Simulation summary

M'-YTaO4 (space group No. 13), Hf(Ta) center, 1 in every 4 substituted by PBE0 (remark: doubtful: the result may have an error that comes from the set-up or the analysis) → calculated energy gap between occupied and unoccupied states 0.000 eV
CoWP (space group Pnma), (001) surface, 13.4 Å film by revPBE → E_vac − EF 3.92 eV
CsPbBr3 (space group Pnma) by HSE06@PBE → calculated band gap 3.57 eV
PbZrS2F2 (space group P4mm), sheet, 2 layers by PBE+D3(BJ) (remark: doubtful) → cleavage energy 1.05 J m-2
monoclinic GeSnO4 (space group No. 14), (001) slab, film thickness 10.3 Å by DFT-PBEsol (remark: doubtful: it includes the strain energy of another functional's geometry) → surface energy γ 1.55 J m-2
beta-Zn2V2O7 by DFT-PBEsol → cell volume per atom 12.0 Å^3/atom; vs expt.: volume = 12.71 Å³/atom (diffraction)
monoclinic Li6F5Cl (space group No. 10), S(F) center (site 2 of 3), 1 in every 10 substituted by DFT (LDA) (remark: doubtful) → net μ_spin per cell 0.000 μ_B, highest spin magnetic moment among all atomic sites 0.000 μ_B
C1b NiMnSb by DFT-PBEsol → formation energy -0.18 eV atom⁻¹
monoclinic SiGe5N8 (space group No. 6), neutral v(Ge) center (site 3 of 5), 28-atom simulation cell, with respect to the elemental phases by DFT (r2SCAN) → ΔEf 9.07 eV
In6AlP2As5 (space group P1), neutral In vacancy (site 6 of 6), 28-atom cell, from the pure elements by MACE-MPA-0+D3(BJ) (machine-learned potential) → ΔEf 2.41 eV
orthorhombic Sr-Sn compound SrSn4 (space group No. 63) by DFT-PBEsol → cell volume per atom 27.8 Å^3/atom; vs expt.: volume = 28.32 Å³/atom (293 K, diffraction)
AlBN2 (space group R3m) by DFT-PBEsol → lattice parameter along the a axis 2.845 Å, c lattice constant 14.01 Å, ρ 3.336 g/cm3, average nearest-neighbour interatomic distance 1.641 Å, separation of the closest pair of atoms 1.518 Å